Relaxed structures from a DFT study of vanadium (V, which isn't a vacancy) on Bi's site in Bi2Te3 (R-3m)

They can include metastable forms and reference structures, such as a clean host or a free molecule. Learned potentials proposed many of the starting structures, and made any amorphous part.

A periodic cell (Bi19Te30V, charge -4, net moment 2 μB), relaxed in HSE06:
50
Lattice="-10.9873 3.8061 0 -2.1975 6.3435 -10.4599 -2.1975 -8.8809 -10.4599" pbc="T T T"
Bi -13.171 0.035 -18.86
Bi -8.71 0.063 -18.941
Te -6.617 -1.295 -17.175
Te -10.929 -1.182 -17.202
Te -13.192 2.55 -17.197
Te -13.116 -2.401 -14.265
Te -8.777 -2.482 -14.233
Te -4.359 -2.48 -14.25
Te -6.555 1.309 -14.215
Te -10.807 1.385 -14.236
Te -13.109 5.133 -14.168
Te -8.869 5.035 -14.094
Bi -13.158 0.028 -12.559
Bi -6.617 -3.841 -12.516
Bi -10.993 -3.733 -12.525
Bi -4.382 -0.011 -12.514
Bi -8.787 0.059 -12.531
Bi -13.189 7.647 -12.471
Bi -11.019 3.803 -12.377
Bi -6.632 3.769 -12.419
Te -2.202 -8.871 -10.465
Te -8.814 -5.082 -10.467
Te -4.331 -4.912 -10.518
Te -10.992 -1.233 -10.486
Te -6.556 6.33 -10.496
Te -6.472 -1.352 -10.438
Te -8.795 2.548 -10.412
Te -4.383 2.518 -10.439
Te -11.071 6.312 -10.354
Te -2.373 -1.306 -10.307
V -4.419 -2.565 -8.659
Bi -8.726 -2.533 -8.455
Bi -2.202 -6.274 -8.436
Bi -6.563 1.135 -8.362
Bi -11.063 1.294 -8.39
Bi -4.378 5.026 -8.377
Bi -8.728 5.101 -8.384
Bi -2.249 1.206 -8.317
Te -6.389 -3.726 -7.006
Te -2.433 -3.734 -6.917
Te -4.499 -0.359 -6.816
Te -8.83 -0.057 -6.707
Te -6.597 3.742 -6.681
Te -10.988 3.781 -6.667
Te -2.267 3.711 -6.632
Te -2.193 -1.212 -3.742
Te -4.431 2.478 -3.728
Te -8.756 2.573 -3.746
Bi -6.674 1.237 -1.959
Bi -2.23 1.245 -2.047

A periodic cell (Bi19Te30V, charge -3, net moment 3 μB), relaxed in HSE06:
50
Lattice="-10.9873 3.8061 0 -2.1975 6.3435 -10.4599 -2.1975 -8.8809 -10.4599" pbc="T T T"
Bi -13.151 0.024 -18.878
Bi -8.698 0.06 -18.932
Te -6.6 -1.314 -17.174
Te -10.919 -1.212 -17.188
Te -13.178 2.525 -17.189
Te -13.142 -2.456 -14.257
Te -8.743 -2.499 -14.224
Te -4.357 -2.522 -14.248
Te -10.853 1.33 -14.204
Te -6.548 1.304 -14.226
Te -13.106 5.109 -14.178
Te -8.832 5.051 -14.131
Bi -6.585 -3.849 -12.499
Bi -10.992 -3.74 -12.522
Bi -13.153 -0.01 -12.543
Bi -8.75 0.043 -12.536
Bi -4.36 -0.016 -12.547
Bi -13.186 7.655 -12.494
Bi -10.988 3.805 -12.406
Bi -6.624 3.775 -12.431
Te -8.797 -5.088 -10.472
Te -4.317 -4.931 -10.479
Te -10.967 -1.258 -10.489
Te -4.388 2.509 -10.452
Te -6.564 6.314 -10.487
Te -6.444 -1.343 -10.417
Te -8.787 2.541 -10.423
Te -11.042 6.324 -10.395
Te -2.316 -1.304 -10.348
V -4.383 -2.555 -8.656
Bi -8.7 -2.535 -8.461
Bi -2.183 -6.319 -8.425
Bi -6.576 1.157 -8.386
Bi -11.069 1.253 -8.376
Bi -4.368 5.017 -8.401
Bi -8.749 5.085 -8.369
Bi -2.241 1.194 -8.336
Te -6.366 -3.73 -6.998
Te -2.417 -3.747 -6.915
Te -4.446 -0.306 -6.841
Te -8.815 -0.071 -6.7
Te -6.595 3.733 -6.679
Te -2.222 3.743 -6.659
Te -10.991 3.771 -6.676
Te -2.195 -1.212 -3.747
Te -4.41 2.517 -3.739
Te -8.747 2.567 -3.749
Bi -6.654 1.231 -1.974
Bi -2.227 1.241 -2.025
Te -10.984 3.803 -0.01

A periodic cell (Bi19Te30V, charge +1, net moment 1 μB), relaxed in DD-RSH-CAM:
50
Lattice="-10.9873 3.8061 0 -2.1975 6.3435 -10.4599 -2.1975 -8.8809 -10.4599" pbc="T T T"
Bi -8.745 -0.021 -18.889
Bi -13.167 0.003 -18.841
Te -10.961 -1.269 -17.122
Te -6.585 -1.292 -17.118
Te -13.173 2.524 -17.137
Te -13.18 -2.507 -14.259
Te -8.775 -2.5 -14.265
Te -4.366 -2.484 -14.292
Te -6.58 1.318 -14.25
Te -10.959 1.282 -14.218
Te -13.176 5.112 -14.228
Te -8.815 5.096 -14.212
Bi -6.577 -3.792 -12.551
Bi -10.994 -3.792 -12.494
Bi -13.19 -0.019 -12.547
Bi -8.812 0.012 -12.549
Bi -4.409 0.014 -12.511
Bi -6.618 3.798 -12.469
Bi -10.976 3.863 -12.502
Bi -13.202 7.633 -12.489
Te -2.21 -8.871 -10.454
Te -8.781 -5.07 -10.47
Te -10.978 -1.259 -10.473
Te -4.395 -4.903 -10.366
Te -6.434 -1.362 -10.366
Te -8.792 2.549 -10.431
Te -4.409 2.526 -10.437
Te -11.005 6.338 -10.44
Te -6.597 6.343 -10.441
Te -2.361 -1.319 -10.306
V -4.386 -2.531 -8.663
Bi -2.193 -6.328 -8.424
Bi -8.73 -2.524 -8.402
Bi -6.587 1.216 -8.374
Bi -11.044 1.268 -8.386
Bi -8.78 5.048 -8.363
Bi -4.379 5.047 -8.359
Bi -2.226 1.224 -8.349
Te -6.329 -3.701 -6.955
Te -2.451 -3.693 -6.905
Te -4.417 -0.304 -6.845
Te -8.827 -0.05 -6.64
Te -6.594 3.746 -6.631
Te -11.006 3.763 -6.629
Te -2.194 3.774 -6.631
Te -2.213 -1.215 -3.786
Te -8.787 2.57 -3.782
Te -4.398 2.558 -3.819
Bi -2.222 1.274 -2.076
Bi -6.608 1.316 -2.012

A periodic cell (Bi19Te30V, net moment 2 μB), relaxed in DD-RSH-CAM with forces of up to 0.13 eV/Å left:
50
Lattice="-10.9873 3.8061 0 -2.1975 6.3435 -10.4599 -2.1975 -8.8809 -10.4599" pbc="T T T"
Bi -8.763 0.003 -18.879
Bi -13.188 0.002 -18.84
Te -13.198 2.524 -17.156
Te -10.978 -1.271 -17.129
Te -6.603 -1.299 -17.117
Te -8.759 -2.489 -14.25
Te -4.357 -2.484 -14.279
Te -13.176 -2.496 -14.243
Te -10.96 1.288 -14.173
Te -6.573 1.325 -14.232
Te -13.159 5.121 -14.203
Te -8.81 5.102 -14.199
Bi -10.983 -3.791 -12.503
Bi -6.57 -3.789 -12.542
Bi -13.189 -0.005 -12.51
Bi -8.8 0.026 -12.532
Bi -4.401 0.015 -12.507
Bi -6.604 3.821 -12.477
Bi -10.973 3.863 -12.48
Bi -13.184 7.64 -12.491
Te -2.211 -8.868 -10.451
Te -8.786 -5.07 -10.47
Te -10.979 -1.264 -10.474
Te -4.412 -4.916 -10.376
Te -6.429 -1.373 -10.373
Te -8.787 2.547 -10.431
Te -4.402 2.526 -10.441
Te -10.996 6.342 -10.438
Te -6.595 6.342 -10.444
Te -2.333 -1.314 -10.335
V -4.398 -2.544 -8.665
Bi -2.221 -6.324 -8.429
Bi -8.735 -2.538 -8.406
Bi -6.595 1.203 -8.386
Bi -2.228 1.224 -8.37
Bi -11.05 1.269 -8.396
Bi -8.788 5.055 -8.372
Bi -4.398 5.051 -8.37
Te -6.342 -3.715 -6.95
Te -2.477 -3.689 -6.928
Te -4.41 -0.319 -6.873
Te -8.835 -0.056 -6.654
Te -6.608 3.729 -6.646
Te -11.012 3.756 -6.638
Te -2.218 3.762 -6.642
Te -2.182 -1.219 -3.777
Te -8.768 2.572 -3.78
Te -4.374 2.564 -3.804
Bi -2.202 1.269 -2.072
Bi -6.589 1.302 -2.022

A periodic cell (Bi19Te30V, charge -1, net moment 3 μB), relaxed in DD-RSH-CAM:
50
Lattice="-10.9873 3.8061 0 -2.1975 6.3435 -10.4599 -2.1975 -8.8809 -10.4599" pbc="T T T"
Bi -8.77 0.031 -18.866
Bi -13.189 0 -18.843
Te -10.993 -1.291 -17.127
Te -6.603 -1.289 -17.123
Te -13.194 2.516 -17.142
Te -13.169 -2.497 -14.251
Te -8.762 -2.487 -14.259
Te -4.36 -2.482 -14.265
Te -6.572 1.325 -14.266
Te -10.963 1.293 -14.203
Te -13.159 5.114 -14.223
Te -8.8 5.104 -14.227
Bi -10.983 -3.787 -12.507
Bi -6.567 -3.783 -12.512
Bi -13.173 0 -12.498
Bi -8.781 0.026 -12.532
Bi -4.395 0.019 -12.504
Bi -10.984 3.848 -12.47
Bi -6.612 3.823 -12.483
Bi -13.194 7.64 -12.491
Te -8.79 -5.071 -10.474
Te -10.98 -1.261 -10.485
Te -6.597 6.33 -10.461
Te -4.407 -4.963 -10.41
Te -6.489 -1.328 -10.41
Te -2.279 -1.286 -10.387
Te -8.785 2.549 -10.45
Te -4.405 2.534 -10.444
Te -10.99 6.35 -10.449
V -4.398 -2.552 -8.612
Bi -2.199 -6.302 -8.409
Bi -8.726 -2.552 -8.402
Bi -11.05 1.242 -8.399
Bi -6.576 1.198 -8.368
Bi -2.254 1.202 -8.37
Bi -8.796 5.048 -8.391
Bi -4.397 5.057 -8.381
Te -6.442 -3.761 -6.869
Te -2.372 -3.753 -6.85
Te -4.42 -0.223 -6.798
Te -8.82 -0.064 -6.648
Te -11.024 3.746 -6.644
Te -6.611 3.75 -6.644
Te -2.22 3.768 -6.649
Te -2.192 -1.217 -3.793
Te -8.771 2.577 -3.79
Te -4.374 2.571 -3.809
Bi -2.205 1.286 -2.064
Bi -6.59 1.293 -2.033
Te -0.007 -0.002 -0.01

A periodic cell (Bi19Te30V, charge +2), relaxed in DD-RSH-CAM with forces of up to 0.11 eV/Å left:
50
Lattice="-10.9873 3.8061 0 -2.1975 6.3435 -10.4599 -2.1975 -8.8809 -10.4599" pbc="T T T"
Bi -8.716 -0.042 -18.888
Bi -13.14 0.009 -18.83
Te -10.936 -1.261 -17.121
Te -6.554 -1.285 -17.108
Te -13.135 2.529 -17.122
Te -13.196 -2.518 -14.26
Te -8.783 -2.516 -14.266
Te -4.38 -2.487 -14.3
Te -6.585 1.317 -14.26
Te -13.196 5.109 -14.252
Te -10.962 1.269 -14.229
Te -8.839 5.093 -14.205
Bi -13.198 -0.021 -12.59
Bi -8.813 -0.016 -12.56
Bi -11.014 -3.809 -12.486
Bi -6.588 -3.8 -12.543
Bi -4.41 0.019 -12.523
Bi -6.647 3.787 -12.48
Bi -11.005 3.865 -12.508
Bi -13.234 7.633 -12.483
Te -8.773 -5.063 -10.469
Te -10.969 -1.258 -10.485
Te -11.014 6.333 -10.453
Te -2.211 6.338 -10.465
Te -4.422 2.529 -10.432
Te -8.802 2.578 -10.444
Te -6.606 6.358 -10.428
Te -4.372 -4.854 -10.314
Te -2.4 -1.35 -10.271
Te -6.412 -1.346 -10.346
V -4.387 -2.541 -8.665
Bi -2.151 -6.315 -8.405
Bi -8.696 -2.492 -8.398
Bi -6.591 1.221 -8.38
Bi -2.226 1.22 -8.356
Bi -11.027 1.262 -8.391
Bi -8.77 5.033 -8.348
Bi -4.357 5.054 -8.349
Te -6.281 -3.661 -6.99
Te -2.419 -3.7 -6.916
Te -4.43 -0.328 -6.872
Te -8.824 -0.037 -6.628
Te -11.01 3.759 -6.628
Te -6.583 3.752 -6.623
Te -2.169 3.774 -6.632
Te -2.24 -1.211 -3.792
Te -8.812 2.56 -3.781
Te -4.419 2.562 -3.812
Bi -2.255 1.259 -2.075
Bi -6.631 1.322 -1.995

A periodic cell (Bi19Te30V, charge -2), relaxed in DD-RSH-CAM with forces of up to 0.10 eV/Å left:
50
Lattice="-10.9873 3.8061 0 -2.1975 6.3435 -10.4599 -2.1975 -8.8809 -10.4599" pbc="T T T"
Bi -13.162 0.017 -18.865
Bi -8.723 -0.024 -18.922
Te -10.948 -1.273 -17.159
Te -6.599 -1.326 -17.132
Te -13.17 2.518 -17.146
Te -8.72 -2.489 -14.271
Te -4.324 -2.491 -14.27
Te -13.074 -2.399 -14.279
Te -10.853 1.313 -14.254
Te -6.546 1.317 -14.24
Te -13.117 5.129 -14.222
Te -8.866 5.047 -14.148
Bi -10.962 -3.758 -12.526
Bi -6.558 -3.85 -12.527
Bi -8.751 0.007 -12.537
Bi -4.369 0.007 -12.532
Bi -13.122 0.051 -12.511
Bi -13.174 7.656 -12.502
Bi -11.054 3.769 -12.416
Bi -6.629 3.805 -12.442
Te -13.175 -5.06 -10.472
Te -8.77 -5.082 -10.475
Te -10.96 -1.261 -10.472
Te -4.385 2.528 -10.453
Te -6.538 6.339 -10.507
Te -4.359 -4.913 -10.421
Te -6.439 -1.36 -10.417
Te -8.784 2.532 -10.431
Te -11.03 6.331 -10.398
Te -2.407 -1.317 -10.237
V -4.433 -2.605 -8.624
Bi -2.187 -6.32 -8.405
Bi -8.703 -2.534 -8.432
Bi -6.568 1.153 -8.383
Bi -11.068 1.29 -8.388
Bi -4.373 5.018 -8.382
Bi -8.75 5.063 -8.405
Bi -2.229 1.256 -8.326
Te -6.355 -3.77 -6.98
Te -2.459 -3.738 -6.906
Te -4.472 -0.448 -6.897
Te -8.822 -0.058 -6.669
Te -6.596 3.723 -6.65
Te -11.001 3.783 -6.646
Te -2.213 3.755 -6.622
Te -2.173 -1.192 -3.788
Te -4.375 2.532 -3.804
Te -8.752 2.589 -3.794
Bi -2.177 1.29 -2.083
Bi -6.651 1.235 -1.988

A periodic cell (Bi19Te30V, charge -2, net moment 4 μB), relaxed in DD-RSH-CAM:
50
Lattice="-10.9873 3.8061 0 -2.1975 6.3435 -10.4599 -2.1975 -8.8809 -10.4599" pbc="T T T"
Bi -13.161 0.013 -18.868
Bi -8.724 0.038 -18.897
Te -10.942 -1.258 -17.155
Te -13.183 2.513 -17.154
Te -6.593 -1.311 -17.136
Te -13.141 -2.474 -14.28
Te -8.739 -2.496 -14.266
Te -4.346 -2.497 -14.278
Te -6.552 1.318 -14.262
Te -10.905 1.311 -14.219
Te -13.121 5.115 -14.219
Te -8.824 5.074 -14.182
Bi -10.974 -3.766 -12.523
Bi -6.559 -3.832 -12.527
Bi -13.15 -0.006 -12.532
Bi -8.754 0.02 -12.542
Bi -4.373 0.003 -12.534
Bi -6.615 3.795 -12.461
Bi -13.189 7.647 -12.507
Bi -10.992 3.819 -12.435
Te -8.779 -5.08 -10.476
Te -4.347 -4.952 -10.456
Te -10.967 -1.259 -10.488
Te -6.561 6.321 -10.487
Te -6.475 -1.336 -10.429
Te -8.784 2.538 -10.441
Te -4.391 2.521 -10.449
Te -11.023 6.33 -10.413
Te -2.305 -1.302 -10.348
V -4.386 -2.558 -8.615
Bi -2.185 -6.309 -8.413
Bi -8.714 -2.548 -8.422
Bi -6.572 1.157 -8.368
Bi -11.06 1.254 -8.382
Bi -4.376 5.029 -8.379
Bi -8.763 5.064 -8.392
Bi -2.241 1.201 -8.348
Te -6.413 -3.765 -6.916
Te -2.363 -3.768 -6.844
Te -4.427 -0.258 -6.786
Te -8.819 -0.076 -6.659
Te -6.601 3.733 -6.655
Te -2.211 3.748 -6.639
Te -10.999 3.763 -6.646
Te -2.187 -1.216 -3.8
Te -4.39 2.53 -3.794
Te -8.75 2.572 -3.788
Bi -2.203 1.252 -2.068
Bi -6.621 1.254 -2.002
Te -10.977 3.801 -0.015

A periodic cell (Bi19Te30V, charge -4), relaxed in DD-RSH-CAM:
50
Lattice="-10.9873 3.8061 0 -2.1975 6.3435 -10.4599 -2.1975 -8.8809 -10.4599" pbc="T T T"
Bi -8.744 0 -18.956
Bi -13.188 0.023 -18.896
Te -10.941 -1.201 -17.194
Te -13.174 2.502 -17.16
Te -6.595 -1.29 -17.148
Te -4.336 -2.476 -14.297
Te -13.115 -2.393 -14.297
Te -8.726 -2.448 -14.275
Te -10.876 1.297 -14.247
Te -6.555 1.329 -14.235
Te -13.128 5.127 -14.18
Te -8.892 4.985 -14.139
Bi -10.992 -3.764 -12.542
Bi -6.594 -3.839 -12.548
Bi -13.17 0.03 -12.549
Bi -8.755 0.016 -12.515
Bi -4.357 -0.004 -12.544
Bi -13.2 7.648 -12.478
Bi -11.01 3.712 -12.413
Bi -6.636 3.751 -12.425
Te -8.799 -5.095 -10.514
Te -13.177 -5.031 -10.492
Te -10.969 -1.246 -10.495
Te -6.58 6.345 -10.521
Te -4.364 -4.91 -10.447
Te -6.455 -1.369 -10.423
Te -8.751 2.513 -10.403
Te -4.392 2.526 -10.441
Te -11.076 6.311 -10.375
Te -2.435 -1.305 -10.228
V -4.412 -2.629 -8.637
Bi -8.724 -2.546 -8.484
Bi -2.167 -6.301 -8.386
Bi -11.081 1.304 -8.395
Bi -4.386 5.036 -8.407
Bi -8.75 5.079 -8.392
Bi -6.55 1.13 -8.27
Bi -2.248 1.274 -8.302
Te -6.365 -3.754 -7.025
Te -2.466 -3.686 -6.915
Te -4.416 -0.602 -6.881
Te -8.831 -0.07 -6.685
Te -6.608 3.736 -6.67
Te -10.983 3.802 -6.659
Te -2.248 3.764 -6.629
Te -2.2 -1.208 -3.757
Te -4.415 2.51 -3.789
Te -8.79 2.61 -3.818
Bi -2.228 1.264 -2.086
Bi -6.725 1.218 -2.037

A periodic cell (Bi19Te30V, charge -3, net moment 3 μB), relaxed in DD-RSH-CAM:
50
Lattice="-10.9873 3.8061 0 -2.1975 6.3435 -10.4599 -2.1975 -8.8809 -10.4599" pbc="T T T"
Bi -13.168 0.001 -18.85
Bi -8.731 0.029 -18.89
Te -13.177 2.53 -17.164
Te -6.591 -1.304 -17.126
Te -10.953 -1.244 -17.147
Te -13.14 -2.466 -14.271
Te -8.76 -2.506 -14.264
Te -4.338 -2.482 -14.283
Te -6.552 1.312 -14.264
Te -10.908 1.302 -14.222
Te -13.123 5.125 -14.215
Te -8.815 5.058 -14.186
Bi -10.978 -3.781 -12.523
Bi -6.574 -3.815 -12.522
Bi -13.163 0.005 -12.533
Bi -8.771 0.014 -12.539
Bi -4.377 -0.004 -12.527
Bi -10.986 3.821 -12.454
Bi -6.61 3.778 -12.467
Bi -13.183 7.64 -12.488
Te -8.788 -5.089 -10.474
Te -4.372 -4.954 -10.462
Te -10.972 -1.256 -10.487
Te -4.378 2.521 -10.454
Te -6.563 6.326 -10.486
Te -6.477 -1.338 -10.443
Te -2.301 -1.295 -10.365
Te -8.772 2.537 -10.443
Te -11.019 6.324 -10.405
V -4.387 -2.562 -8.628
Bi -2.183 -6.291 -8.416
Bi -8.712 -2.553 -8.421
Bi -6.559 1.156 -8.359
Bi -11.034 1.266 -8.399
Bi -4.375 5.042 -8.375
Bi -8.749 5.065 -8.393
Bi -2.234 1.204 -8.339
Te -6.416 -3.766 -6.913
Te -2.368 -3.748 -6.858
Te -4.432 -0.302 -6.792
Te -8.81 -0.054 -6.669
Te -6.594 3.742 -6.657
Te -2.241 3.726 -6.631
Te -10.98 3.761 -6.645
Te -2.176 -1.216 -3.788
Te -4.387 2.52 -3.782
Te -8.749 2.566 -3.785
Bi -2.204 1.254 -2.067
Bi -6.618 1.261 -2.011
Te -10.979 3.805 -0.007

A periodic cell (Bi19Te30V, charge -2, net moment 4 μB), relaxed in DD-RSH-CAM:
50
Lattice="-10.9873 3.8061 0 -2.1975 6.3435 -10.4599 -2.1975 -8.8809 -10.4599" pbc="T T T"
Bi -8.755 0.048 -18.884
Bi -13.176 0.006 -18.849
Te -6.605 -1.291 -17.133
Te -10.97 -1.248 -17.128
Te -13.201 2.53 -17.149
Te -13.181 -2.498 -14.259
Te -4.369 -2.494 -14.271
Te -6.569 1.319 -14.256
Te -8.762 -2.49 -14.25
Te -10.953 1.295 -14.206
Te -13.147 5.114 -14.21
Te -8.81 5.084 -14.205
Bi -10.994 -3.77 -12.517
Bi -6.578 -3.8 -12.514
Bi -13.181 -0.009 -12.519
Bi -8.781 0.043 -12.536
Bi -4.383 0.009 -12.518
Bi -10.986 3.836 -12.458
Bi -6.624 3.808 -12.466
Bi -13.198 7.65 -12.492
Te -8.797 -5.073 -10.476
Te -10.979 -1.261 -10.488
Te -6.595 6.328 -10.461
Te -4.386 -4.954 -10.43
Te -6.484 -1.329 -10.41
Te -2.278 -1.286 -10.382
Te -8.789 2.549 -10.435
Te -4.405 2.524 -10.441
Te -11.004 6.353 -10.435
V -4.392 -2.543 -8.63
Bi -2.197 -6.309 -8.409
Bi -8.726 -2.548 -8.416
Bi -11.054 1.242 -8.38
Bi -6.585 1.191 -8.372
Bi -2.242 1.201 -8.361
Bi -8.788 5.061 -8.362
Bi -4.39 5.05 -8.384
Te -6.417 -3.746 -6.91
Te -2.387 -3.739 -6.867
Te -4.412 -0.239 -6.81
Te -8.824 -0.066 -6.653
Te -2.216 3.771 -6.652
Te -6.611 3.745 -6.647
Te -11.008 3.768 -6.64
Te -2.202 -1.215 -3.778
Te -8.772 2.564 -3.784
Te -4.388 2.558 -3.792
Bi -6.616 1.279 -2.024
Bi -2.218 1.268 -2.043
Te -0.007 0.002 -0.007

A periodic cell (Bi19Te30V, charge -4, net moment 2 μB), relaxed in DD-RSH-CAM:
50
Lattice="-10.9873 3.8061 0 -2.1975 6.3435 -10.4599 -2.1975 -8.8809 -10.4599" pbc="T T T"
Bi -8.719 0.056 -18.926
Bi -13.18 0.029 -18.848
Te -10.938 -1.189 -17.164
Te -13.201 2.537 -17.167
Te -6.621 -1.304 -17.138
Te -8.772 -2.473 -14.274
Te -4.358 -2.472 -14.288
Te -13.118 -2.402 -14.3
Te -6.557 1.321 -14.255
Te -10.824 1.384 -14.267
Te -13.108 5.135 -14.198
Te -8.86 5.044 -14.13
Bi -13.152 0.029 -12.575
Bi -6.612 -3.833 -12.532
Bi -10.986 -3.738 -12.54
Bi -4.387 -0.005 -12.529
Bi -8.784 0.059 -12.547
Bi -13.185 7.646 -12.485
Bi -11.015 3.808 -12.394
Bi -6.622 3.773 -12.438
Te -2.202 -8.871 -10.466
Te -8.816 -5.083 -10.468
Te -4.335 -4.925 -10.526
Te -10.992 -1.232 -10.489
Te -6.553 6.332 -10.495
Te -6.487 -1.342 -10.446
Te -8.79 2.545 -10.41
Te -4.383 2.516 -10.437
Te -11.071 6.308 -10.351
Te -2.359 -1.297 -10.317
V -4.413 -2.562 -8.642
Bi -2.206 -6.278 -8.427
Bi -8.736 -2.539 -8.442
Bi -11.057 1.289 -8.377
Bi -4.382 5.028 -8.362
Bi -8.736 5.093 -8.37
Bi -6.569 1.143 -8.343
Bi -2.256 1.205 -8.303
Te -6.406 -3.735 -6.969
Te -2.409 -3.751 -6.869
Te -4.499 -0.341 -6.761
Te -8.834 -0.068 -6.668
Te -6.604 3.736 -6.644
Te -2.273 3.705 -6.596
Te -10.985 3.775 -6.631
Te -2.183 -1.205 -3.779
Te -4.425 2.486 -3.762
Te -8.749 2.58 -3.782
Bi -2.219 1.251 -2.057
Bi -6.665 1.243 -1.975

A periodic cell (Bi19Te30V, charge -3, net moment 3 μB), relaxed in DD-RSH-CAM:
50
Lattice="-10.9873 3.8061 0 -2.1975 6.3435 -10.4599 -2.1975 -8.8809 -10.4599" pbc="T T T"
Bi -13.158 0.023 -18.868
Bi -8.706 0.053 -18.918
Te -10.923 -1.218 -17.158
Te -13.188 2.519 -17.16
Te -6.607 -1.323 -17.141
Te -13.139 -2.453 -14.292
Te -8.738 -2.494 -14.258
Te -4.355 -2.515 -14.283
Te -6.549 1.316 -14.264
Te -10.868 1.331 -14.234
Te -13.103 5.112 -14.209
Te -8.825 5.058 -14.163
Bi -13.149 -0.009 -12.555
Bi -4.363 -0.011 -12.56
Bi -6.58 -3.845 -12.513
Bi -10.986 -3.741 -12.538
Bi -8.748 0.045 -12.549
Bi -13.185 7.656 -12.509
Bi -10.987 3.807 -12.42
Bi -6.617 3.779 -12.45
Te -8.799 -5.087 -10.471
Te -4.32 -4.946 -10.486
Te -10.969 -1.257 -10.491
Te -6.557 6.315 -10.486
Te -6.461 -1.333 -10.428
Te -2.303 -1.295 -10.356
Te -8.784 2.536 -10.421
Te -4.388 2.507 -10.45
Te -11.043 6.322 -10.392
V -4.379 -2.553 -8.639
Bi -2.188 -6.322 -8.414
Bi -8.71 -2.538 -8.449
Bi -11.064 1.249 -8.365
Bi -6.578 1.162 -8.372
Bi -4.374 5.015 -8.387
Bi -8.756 5.078 -8.362
Bi -2.245 1.198 -8.324
Te -6.386 -3.74 -6.959
Te -2.397 -3.761 -6.866
Te -4.445 -0.289 -6.786
Te -8.818 -0.08 -6.664
Te -6.601 3.725 -6.647
Te -2.221 3.738 -6.625
Te -10.989 3.767 -6.642
Te -2.186 -1.207 -3.787
Te -4.407 2.521 -3.769
Te -8.741 2.571 -3.78
Bi -6.645 1.234 -1.988
Bi -2.214 1.244 -2.039
Te -10.985 3.803 -0.009
